Calculated properties

We ran DFT-PBE on CeRuPO [P4/nmm] (at 5 GPa) (remark: doubtful: the average over energy may be far from the value at the Fermi level itself, and can even change the other way) and found that its density of states within about 0.2 eV of the Fermi level is 0.264 states/eV per atom and its spin polarisation near the Fermi level is -3.84 %.
When AgGaB4C4 [P2/m, No. 10] is calculated with PET-OMat-S (machine-learned potential), the formation energy is 0.19 eV per atom.
We ran HSE06@PBE on CuAu-ordered Ga2PAs and found that its calculated band gap is 1.85 eV. Experiment gives Ga2PAs (alloy, F-43m) a band gap of 2.0 eV (300 K).
When L12 scandium trialuminide is calculated with DFT-PBE, the density of states within about 0.2 eV of the Fermi level is 0.328 states/eV per atom and the mean Fermi velocity is 7.162 10⁵ m/s.
When CsBe2BO3F2 [R32, No. 155] is calculated with DFT-PBE, the formation energy is -2.85 eV per atom.
When Cs2NaCoF6 [R-3m, No. 166] is calculated with PBE0, the largest spin moment on one atom is 3.309 μB.
When monoclinic HfO2 [P21/c] (-1.5% biaxial strain in the (001) plane) is calculated with DFT-PBEsol (remark: doubtful), the hole mass (harmonic mean over directions) is 2.866 m_e and the energy relative to the unstrained cell is 7.316 meV/atom.
We ran DFT-PBEsol on SrZrNi4P4 [C2/m, No. 12] (-1.5% (100) biaxial strain) and found that its volume is 13.4 Å³ per atom.
We ran PW91 on SnSiGe2 [Pm, No. 6] (-0.75% (100) biaxial strain) and found that its density of states within about 0.4 eV of the Fermi level is 0.060 states/eV per atom.
When RbGaCuP2 [P-4m2] is calculated with DFT-PBE (remark: doubtful), the density of states within about 0.2 eV of the Fermi level is 0.219 states/eV per atom.
When Fe2PBr [R-3m, No. 166] is calculated with DFT-PBEsol, the volume is 14.4 Å³ per atom.
When HgZn4S3Se2 [Cm, No. 8] (+1% (0001) biaxial strain) is calculated with HSE06@PBE, the calculated smallest direct gap is 1.151 eV.
We ran DFT-PBEsol on Pb2ZrTiO6 [I4mm] (-2.4% biaxial strain in the (001) plane, other dimensions held) and found that its calculated smallest direct gap is 2.666 eV.
We ran PBE+D3(BJ) on W2Mo2S5Se3 [Cm, No. 8] (+4.5% shear deformation between [001] and [010]) and found that its mean distance to the nearest neighbour is 2.422 Å, its shortest distance from Mo to its first shell of neighbours is 2.389 Å and its longest distance from Mo to its first shell of neighbours is 2.531 Å.
We ran DFT-PBE on LiNbF3 [P63/mmc, No. 194] and found that its volume is 18.6 Å³ per atom.
We ran DFT-PBE on titanium orthosilicate [Cmmm, No. 65] (uniaxially strained by -2.25% along [100]) and found that its volume is 9.2 Å³ per atom.